DFT results

double perovskite LuNaCs2Cl6, NM calculation
functional: r²SCAN+rVV10
density ρ: 3.83 g/cm3
crystal binding energy relative to isolated atoms: 4.04 eV atom⁻¹

AlHfAu2 (Fm-3m)
functional: PBEsol
cell volume per atom: 17 Å³/atom

full-Heusler Fe2NbAl (Fm-3m)
functional: PBEsol, quasi-harmonic to first order
αL (directional mean, 300 K, PBEsol): 6.9 10⁻⁶/K
average linear thermal expansion coefficient from 300 to 1000 K calculated with PBEsol: 7.6 10⁻⁶/K
thermodynamic Gruneisen parameter γth from PBEsol at T = 300 K: 1.59

KSbS2 (C2/c)
functional: HSE06
computed E_gap: 2.2 eV
expt.: band gap = 1.67 eV (polycrystal, 300 K, database entry flagged as not calculated)

NaSbSe2 (R-3m)
functional: r²SCAN+rVV10
total magnetic moment per atom: 0.0 Bohr magnetons per atom

Cs3GaF6 (Fm-3m)
functional: r²SCAN
computed E_gap: 7.0 eV

Pt2LuSi (211) surface (Pnma)
functional: r²SCAN
specific surface energy: 1.6 J m⁻²

PbRb2F6 (P-3m1)
functional: r²SCAN
remark: without LO-TO splitting
highest optical phonon frequency at Γ: 510 cm⁻¹

Cs2LiLuI6 (Fm-3m)
functional: r²SCAN
cell volume per atom: 42 Å³/atom

AgMg2InS4 (Cm)
functional: HSE06
computed E_gap: 1.7 eV

Heusler AlHfNi2 (Fm-3m)
functional: PBEsol, at 300 K with vibrations
V(300 K) from PBEsol including phonons: 13.80 Å³/atom

ZnKSb (P63/mmc)
functional: a fit to the RPA's screening (on r²SCAN's bands)
range-separation parameter μ: 1.10 Å⁻¹

KNaTe (P63/mmc)
functional: r²SCAN+rVV10
computed minimum direct band gap: 2.30 eV

trirutile-type TiLi2F6
functional: r²SCAN+rVV10
formation energy from the elements: -3.5 eV atom⁻¹

omeiite (OsAs2) (Pnnm)
functional: r²SCAN
Debye average elastic wave velocity (vm): 3.81 km/s
maximum sound velocity over all directions: 6.39 km/s
speed of the slowest acoustic mode in its slowest direction: 2.90 km/s
Zac (polycrystalline): 63.0 MRayl
minimum lattice thermal conductivity at 300 K (Cahill model): 0.94 W/mK

YOBr (C2/m)
functional: r²SCAN+D4
total magnetic moment per atom: 0.0 Bohr magnetons per atom